First-principles data

Calculations on hexagonal FeGe (P6/mmm) (-1.5% biaxial strain in the (10-10) plane) with LAK yield a calculated energy band gap of 0.0 eV. Experimentally, unstrained FeGe (hexagonal kagome (CoSn type), P6/mmm) has a band gap of 0 eV (metallic, no gap).